DFT results

1. rock-salt KCl [Fm-3m]: PBEsol cell volume per atom 30.5 A^3/atom [expt.: volume = 30.94 Å³/atom (diffraction)]
2. HfPtSi [#216]: PET-OMat-S (machine-learned potential) Hill-averaged shear modulus G<sub>H</sub> 74.32 GPa, Young's modulus (Voigt–Reuss–Hill average) 195.7 GPa, elastic stiffness c11 260.6 GPa, elastic stiffness c12 136.2 GPa, elastic stiffness c44 83.73 GPa, Poisson's ratio (Voigt–Reuss–Hill average) 0.317